First-principles data

- B1 AgF: PBE+D3 mean atomic volume 15.3 Å3/atom; vs observed: volume = 14.89 Å³/atom (diffraction)
- L12 PdAu3 [Pm-3m, No. 221]: revTPSS mean atomic volume 16.3 Å3/atom
- calomel (HgCl): HSE mean atomic volume 30.7 Å3/atom; vs observed: volume = 27.35 Å³/atom (diffraction)
- copper phosphide CuP2 [P2_1/c, No. 14]: vdW-DF-cx mean atomic volume 15.8 Å3/atom; vs observed: volume = 16.14 Å³/atom (diffraction)
- Ca3Fe2Si3O12 [Ia-3d, No. 230]: r2SCAN0 mean atomic volume 10.8 Å3/atom; vs observed: volume = 10.96 Å³/atom (diffraction)
- CeS [Fm-3m]: GGA-PBE mean atomic volume 23.0 Å3/atom; vs observed: volume = 24.11 Å³/atom (diffraction)
- vanadium chloride VCl3 [R-3, No. 148]: vdW-DF3-opt2 mean atomic volume 21.6 Å3/atom; vs observed: volume = 22.62 Å³/atom (diffraction)
- wolframite-type ZnWO4: B3LYP mean atomic volume 11.4 Å3/atom; vs observed: volume = 11.07 Å³/atom (293 K, diffraction)
- pyrochlore Sn2Ta2O7: AM05 mean atomic volume 13.6 Å3/atom; vs observed: volume = 13.04 Å³/atom (diffraction)
- C40 CrSi2 [P6_222, No. 180]: HSE mean atomic volume 11.4 Å3/atom; vs observed: volume = 12.02 Å³/atom (diffraction)
- Ti3O5(OH)2 [C2/m, No. 12]: r2SCANh mean atomic volume 11.6 Å3/atom; vs observed: volume = 11.31 Å³/atom (300 K, diffraction)
- Mg2Si [Fm-3m]: vdW-DF3-opt2 mean atomic volume 21.2 Å3/atom; vs observed: volume = 21.34 Å³/atom (diffraction)
- delta-YH2: PBE0 mean atomic volume 11.7 Å3/atom; vs observed: volume = 12.02 Å³/atom (diffraction)
- pyrophanite (MnTiO3) [R-3]: PBE+D3 (remark: D3 may have made this false) mean atomic volume 10.9 Å3/atom; vs observed: volume = 10.89 Å³/atom (diffraction)
- Na2O2 [P-62m]: PET-OMATPES (a learned potential that was trained on r2SCAN), at its own relaxed structure and not DFT's mean atomic volume 12.0 Å3/atom; vs observed: volume = 12.48 Å³/atom (diffraction)
- Ni2Si [Pnma]: HSE mean atomic volume 10.7 Å3/atom; vs observed: volume = 10.92 Å³/atom (diffraction)
- MoI2 [Cmce]: BEEF-vdW mean atomic volume 39.0 Å3/atom; vs observed: volume = 34.64 Å³/atom (diffraction)
- C15 CePt2: BLYP mean atomic volume 20.9 Å3/atom
- rhombohedral perovskite CsGeCl3: r2SCAN-L mean atomic volume 32.2 Å3/atom
- tetrahedrite Cu12Sb4S13: B3LYP mean atomic volume 20.7 Å3/atom; vs observed: volume = 19.00 Å³/atom (295 K, diffraction)
- intermetallic Ti2Ag [I4/mmm, No. 139]: RPBE mean atomic volume 17.9 Å3/atom
- cubic perovskite CsCaCl3: r2SCAN+D3 mean atomic volume 31.1 Å3/atom
- sphalerite ZnSe: PET-OMat (a learned potential that was trained on PBE), at its own relaxed structure and not DFT's mean atomic volume 23.6 Å3/atom; vs observed: volume = 22.55 Å³/atom (diffraction)
- half-Heusler LaPdBi: r2SCANh mean atomic volume 27.5 Å3/atom
- thallium tin sulfide Tl2SnS3 [C2/m, No. 12]: r²SCAN mean atomic volume 28.3 Å3/atom; vs observed: volume = 27.15 Å³/atom (diffraction)
- Cs2AgInCl6 double perovskite [Fm-3m]: LAK mean atomic volume 29.7 Å3/atom; vs observed: volume = 28.68 Å³/atom (213 K, diffraction)
- alpha-VIr [Cmmm]: vdW-DF2 mean atomic volume 14.8 Å3/atom; vs observed: volume = 13.67 Å³/atom (diffraction)
- α-SrSiO3 [C2/c, No. 15]: HSE mean atomic volume 15.0 Å3/atom; vs observed: volume = 14.92 Å³/atom (293 K, diffraction)
- Mg3Al2Si3O12 garnet: r²SCAN mean atomic volume 9.4 Å3/atom; vs observed: volume = 9.39 Å³/atom (293 K, diffraction)
- bcc K: revPBE mean atomic volume 79.6 Å3/atom; vs observed: volume = 72.23 Å³/atom (78 K, diffraction)
- orthorhombic NdGaO3: GGA-PBEsol mean atomic volume 11.5 Å3/atom; vs observed: volume = 11.44 Å³/atom (diffraction)
- barium mercury sulfide Ba2HgS5 [Pnma, No. 62]: BLYP mean atomic volume 30.8 Å3/atom; vs observed: volume = 27.67 Å³/atom (293 K, diffraction)